Simulation summary

According to MACE-MPA-0 (machine-learned potential), AgInOS (R3m) has an elastic constant C11 of 135.7 GPa, an elastic constant C12 of 85.65 GPa, an elastic constant C13 of 48.85 GPa, an elastic constant C33 of 70.63 GPa and an elastic constant C44 of -110.2 GPa.
According to r²SCAN+D3(BJ), MoTaC2 (P4/mmm) has a calculated band gap of 0.0 eV.
At the GW (G₀W₀@PBE) level, calcium sulfide (Fm-3m) (at the lattice parameters of CaSe) shows a calculated band gap of 4.5 eV. Measurements on unstrained CaS (Fm-3m) find a band gap of 4.43 eV (roughly, an indirect gap between Γ and X, at an unstated temperature).
At the PET-OMAD-S (machine-learned potential) level, PtCuAl3 (P3m1) (+2% biaxial strain in the (0001) plane) shows a lowest optical phonon at the zone centre (negative if imaginary) of 92.40 cm⁻¹.
According to GGA-PBEsol, KY2AgO4 (C2/m) (-0.8% biaxial strain in the (010) plane) has a volume of 15 Å³ per atom.
At the GGA-PBE level, Cd2Zn3S4Se (R3m) (-3.6% biaxial strain in the (0001) plane) shows a calculated smallest direct gap of 0.587 eV.
At the GGA-PBE level, a sheet of LiGaSSe (remark: doubtful: the cell's symmetry or starting geometry may have kept it from a lower structure) shows a work function of 6.4 eV.
According to GGA-PBEsol, NiCo3C2 (Pm) has a density of states within about 0.2 eV of the Fermi level of 0.612 states/eV per atom.
At the PET-OMat-S (machine-learned potential) level, ReMoS3Se (P3m1) (remark: doubtful: it includes the strain energy of another functional's geometry) shows a formation energy of -0.5 eV per atom.
At the r²SCAN+rVV10 level, TiZrCa2O6 (I4/m) (remark: doubtful) shows a hole mass (harmonic mean over directions) of 0.752 m_e.
According to GGA-PBE, Ni2LaGe2 (I4/mmm) has a volume of 18 Å³ per atom.
According to r²SCAN+D3(BJ), ZnCdMg2Se4 (Pm) (-2% uniaxial strain parallel to [100]) has an energy relative to the unstrained cell of 2.185 meV/atom and a uniaxial stress, positive in tension of -1.338 GPa.